Simulation summary

Formula, Symmetry, Case, Method, Remark, Result, lab value
Bi₂BaS₆, P3̄1m, -, TASK, -, electron band mass 0.82 m_e, -
CoRh₅, P3̄m1, -, DFT-PBEsol, -, lattice parameter along the a axis 2.654 angstrom; lattice parameter c 12.87 angstrom; mass per unit volume 12.13 g/cm³; average nearest-neighbor distance 2.602 angstrom, -
W₂NbTa₂Si₄, C2/m, -, DFT-PBEsol, -, formation energy from the elements -0.32 eV per atom, -
SnHf₂, P6₃/mmc, -, DFT (r2SCAN), -, cell volume per atom 21.3 A^3/atom, -
CoSr₂Ge, R3m, -, MACE-MPA-0 (machine-learned potential), -, bulk modulus K 30 GPa, -
AgCrZr₂, P4/mmm, -, MACE-MPA-0 (machine-learned potential), doubtful: it relaxed to a cell whose proportions differ from the given one's by over 8%, bulk modulus K 91 GPa, -
TlY₂CsTe₄, P6̄m2, -, DFT (LDA), -, calculated E_g 1.02 eV, -
W5Mo7, P2/m, -1% biaxial strain in the (001) plane, DFT-PBEsol, -, cell volume per atom 15.3 A^3/atom, -
AlIn₂S₄, I4̄, on the lattice of In2AlSe4, DFT (r2SCAN), -, DOS near E_F (about ±0.2 eV) 0.365 states/eV per atom, -
RbAuCl4, P21/c, -, PET-OMAD-S+D3(BJ) (machine-learned potential), -, G_H 5.53 GPa; E_Hill 14.71 GPa; Poisson's ratio ν_H in the Hill approximation 0.329; longitudinal wave velocity of the polycrystalline aggregate 2.235 km/s; polycrystalline transverse sound velocity 1.127 km/s; θ_D from the mean sound velocity 125.5 K, -
CuRh₈, I4/mmm, -, DFT-PBEsol, -, cell volume per atom 13.3 A^3/atom, -
GaTi₃C, Pm3̄m, -, HSEsol+SOC, -, calculated E_g 0.00 eV, -
NbOI₃, C2, -, rev-vdW-DF2, -, hole effective mass m_h* harmonically averaged over directions 0.884 m_e, -
WMoCo2, P4/mmm, -, DFT (r2SCAN), -, DOS near E_F (about ±0.2 eV) 0.564 states/eV per atom; average Fermi velocity 5.457 10⁵ m/s; G_H 133.5 GPa; E_Hill 347.1 GPa; elastic modulus C11 574.5 GPa; elastic modulus C12 122.4 GPa, -
Ge₃Se₄, C2/m, +0.8% biaxial strain in the (010) plane, MACE-MPA-0 (machine-learned potential), -, elastic strain energy 0.648 meV/atom; direction-averaged in-plane stress σ_ip (positive for tension) 0.538 GPa, -
NbBaF₆, Fm3̄m, -, DFT-PBEsol, -, cell volume per atom 23.3 A^3/atom, -
Au₄V, I4/m, spins 120° spiral, DFT-PBEsol, -, DOS near E_F (about ±0.4 eV) 0.751 states/eV per atom; maximum local spin moment 1.949 μ_B; energy with respect to the calculation started from parallel spins -41.87 meV per V atom, "Au4V (I4/m): ordered moment 1 μB (for V, pulsed-field magnetization)"
TiSiC₂, Pmc2₁, -, PBEsol+DMFT, -, largest screened d-shell local moment in the paramagnetic phase 0.000 μ_B; max. instantaneous d moment 1.448 μ_B, -
NiCoCr₆Nb₂Zr₂, P2/m, -, hybrid DFT (HSE06), -, formation energy from the elements 0.61 eV per atom, -
Cs2MnI6, Fm-3m, -, SevenNet-l3i5 (machine-learned potential), -, formation energy from the elements -1.00 eV per atom, -
Nb4V2Mo3, P-3m1, "+2% biaxial strain in the (0001) plane, other dimensions held", DFT (r2SCAN), doubtful, elastic strain energy 16.34 meV/atom, -
V₂PtS₆, C2/m, at 1.5 GPa, r2SCAN+D3(BJ), -, lattice parameter along the a axis 11.45 angstrom; cell length b 3.051 angstrom; lattice parameter c 9.515 angstrom; mass per unit volume 5.365 g/cm³; average nearest-neighbor distance 2.337 angstrom; shortest bond length from V to its first coordination sphere 2.349 angstrom, -
Al₄GaP₂As₃, R3m, +5.4% shear strain between [11-20] and [0001], revPBE0, -, calculated direct band gap 3.134 eV, -
Sc2TiInO6, R3, at 2 GPa, DFT (r2SCAN), -, cell volume per atom 11.7 A^3/atom, -